{"compound": "C5H4N2O3S2", "space_group": "P-1", "system": "-1.2% biaxial strain in the (001) plane", "method": "CAM-B3LYP", "computed smallest direct gap [eV]": 6.183}
{"compound": "TiIn2F6", "space_group": "P-3m1", "method": "rSCAN", "computed smallest direct gap [eV]": 3.231}
{"compound": "C3Cl3BrN2S3", "space_group": "P21/m", "method": "LDA", "computed smallest direct gap [eV]": 1.787}
{"compound": "Se3Te2", "space_group": "Cc", "system": "+2.4% biaxial strain in the (001) plane", "method": "rev-vdW-DF2", "computed smallest direct gap [eV]": 0.942, "measured": "Te0.4Se0.6 (alloy, P3121): band gap 1.25 eV (film, transmittance and reflectance)"}